First-principles data

When Rb2PdH6 [Fm-3m] is calculated with LDA+SOC, the shear modulus (Hill average) is 7.80 GPa, the Young's modulus (Hill average) is 20.50 GPa, the elastic constant C11 is 28.05 GPa, the elastic constant C12 is 13.41 GPa and the elastic constant C44 is 8.14 GPa.

When ordered PbS0.25Se0.5Te0.25 [Imma, No. 74] (Imma configuration, 46% heteroatomic pairs) is calculated with hybrid DFT (HSE06), the energy relative to the P2/m order is -0.015 meV/atom.

When CuScOS [R-3m, No. 166] is calculated with DFT (PBEsol), the hole mass (harmonic mean over directions) is 0.740 m_e.

We ran DFT (r2SCAN) on Ga6AlInAs7Sb [Cm] (-0.5% uniaxial strain along [001]) and found that its lattice constant a is 13.43 Å, its lattice constant b is 8.170 Å, its lattice constant c is 7.023 Å, its density is 5.199 g/cm³, its mean distance to the nearest neighbour is 2.475 Å and its shortest distance from Sb to its first shell of neighbours is 2.591 Å.

We ran DFT (r2SCAN) on Sn2Fe3 [R-3m, No. 166] (under uniaxial strain of +3% in the [0001] direction) and found that its net moment is 1.41 μB per atom. As measured, Sn2Fe3 (R-3m) has a net moment of 1.26 μB/atom (roughly, at 5 K, by magnetometry, on a single crystal).

When Co2Pd3Ru [P3m1, No. 156] is calculated with DFT (r2SCAN), the density is 10.98 g/cm³, the mean distance to the nearest neighbour is 2.586 Å, the lattice constant a is 2.686 Å, the lattice constant c is 13.03 Å and the mean distance from the Pd site to its 12 nearest neighbours is 2.726 Å.

When AuTa [P4/mmm, No. 123] is calculated with hybrid DFT (HSE06), the energy of formation is -0.02 eV per atom.

We ran PBEsol+D3(BJ) on hexagonal LiO [P63/mmc] and found that its shear modulus (Hill average) is 58.78 GPa, its Young's modulus (Hill average) is 143.2 GPa, its elastic constant C11 is 185.0 GPa, its elastic constant C12 is 64.38 GPa and its elastic constant C13 is 19.71 GPa.